DFT results

orthorhombic Mo2Ti (space group #69) | PBEsol | cell parameter a: 3.118 Å | b lattice parameter: 4.517 Å | unit cell dimension c: 13.12 Å | ρ_calc: 8.620 g/cc | average nearest-neighbour interatomic distance: 2.670 Å | separation of the closest pair of atoms: 2.655 Å
zinc-blende gallium mononitride | PBE | bulk elastic modulus: 170 GPa [lab value: GaN (hexagonal, P63mc): bulk modulus = 188 GPa]
orthorhombic CdO6Sn5 (space group #25), N substituting for O (site 1 of 4), sublattice concentration 1/12 | SevenNet-0 (machine-learned potential) (remark: doubtful: it includes the strain energy of another functional's geometry) | substitutional energy: 3.52 eV
orthorhombic AsK4Li2P (space group #38) | PBE | frequency of the highest optical mode at Γ in the computed cell: 495.7 cm^-1 | energy of mixing ΔE_mix (reference states: K2LiAs and K2LiP, both in space group Cmcm): 0.446 meV atom⁻¹ | Voigt–Reuss–Hill shear modulus: 8.83 GPa | Hill-averaged Young's modulus: 22.60 GPa
hexagonal zinc monosulfide, (11-20) slab, film 3.8 angstroms in thickness | WC | ionization energy: 6.39 eV [lab value: ZnS (phase not stated): ionisation energy = 7.5 eV]
B2CTe, Sb substituting for Te in a sheet, doped with 11.1% antimony | r2SCAN (remark: doubtful) | vacuum work function: 3.01 eV
monoclinic ordered InSe0.75S0.25 (space group #6), 2D sheet, 1-layer-thick film | r2SCAN+rVV10 (remark: doubtful) | directional harmonic mean hole mass ⟨1/mh*⟩⁻¹: 3.062 m₀
C38-type manganese aluminum germanide | PBEsol | total magnetic moment per atom: 0.59 μ_B/atom [lab value: saturation moment per atom = 0.567 μB (Cu2Sb type, spontaneous moment)]
orthorhombic AgCl3Li2 (space group #71), (010) slab, film 5.2 angstroms in thickness | PBEsol | EA: 2.89 eV
tetragonal Ca3Hg2 (space group #127), (100) slab, film 8.4 angstroms in thickness | PBE | DOS within ~0.2 eV of EF: 0.692 states/eV per atom
cubic Cs2F6NaSc (space group #225), (110) slab, film 12.1 angstroms in thickness | PBE | ionization energy: 7.40 eV
monoclinic Ge6Si5Sn (space group #6), B substituting for Si (site 4 of 5), sublattice concentration 1/10 | PBE | substitutional energy: 0.95 eV
trigonal HSi (space group #164), Al substituting for Si, sublattice concentration 1/18 | r2SCAN+D3(BJ) | cell parameter a: 3.860 Å | unit cell dimension c: 5.007 Å | mean nearest-neighbor distance dNN of the dopant site: 1.586 Å | ΔV_atom/V_atom: 1.376 %
cubic ordered Hf0.25Zr0.75C (space group #221) | rSCAN | DOS within ~0.4 eV of EF: 0.132 states/eV per atom
tetragonal Cs2I6PbSn (space group #83) | PBE | energy of mixing ΔE_mix (reference states: CsSnI3 and CsPbI3, both in space group P4/mbm): 0.740 meV atom⁻¹
cubic ordered Sn0.75Si0.25C (space group #215), neutral Si-site vacancy, 32 atoms per supercell | HSE06 | computed ε(lowest unoccupied) − ε(highest occupied): 0.188 eV | cell spin magnetic moment: 3.999 Bohr magnetons | maximum local spin moment: 0.398 Bohr magnetons
LiSbO2 (space group P4mm), sheet, 3 layers | rev-vdW-DF2 | energy of cleavage: 0.23 J/m^2
WSSe, neutral W-on-S antisite in a sheet, 36-atom cell | PBEsol (remark: doubtful) | ionization energy: 4.17 eV
cubic ordered Cs0.25K0.75Cl (space group #221), neutral K-site vacancy, 32 atoms per supercell | PBE | computed largest eigenvalue gap in the neighborhood of the Fermi level: 4.873 eV | computed ε(lowest unoccupied) − ε(highest occupied): 0.000 eV
rutile-type zirconium(IV) oxide | PBEsol | computed lowest direct band-gap energy E_dir: 3.513 eV [lab value: ZrO2 (monoclinic, P21/c): smallest direct gap = 5.3 eV (electron energy loss spectroscopy)]
rhombohedral SbI3 (space group R-3), sheet, 3 layers | r2SCAN+rVV10 (remark: doubtful: the result may have an error that comes from the set-up or the analysis) | conduction-band effective mass: 0.41 m₀
BaPbS2O8 (space group Pmc21) | HSE06@PBE | computed electronic band gap: 5.84 eV
rhombohedral BiSbTe3 (space group #160), 2D sheet, layer count 2 | PBE+D3(BJ) (remark: doubtful) | ionization energy: 4.76 eV
rhombohedral InN4ScY2 (space group #160), neutral In on the Y site (site 1 of 2), relative to the pure elements, supercell of 32 atoms | AM05 (remark: doubtful: it includes the strain energy of another functional's geometry) | E_form: 4.13 eV